LiBO2 (space group Pmc21) by DFT-HSE06 → theoretical smallest direct gap 8.44 eV, density 2.89 g/cc, energy relative to the most stable decomposition products 73 meV per atom [lab value: LiBO2 (P21/c): optical gap 7.56 eV (vacuum-UV transmission cutoff), density 2.223 g/cm³ (298 K)]
CsW2O6 (space group Fd-3m) by r²SCAN, from the optical spectrum → intraband plasma frequency 1.02 eV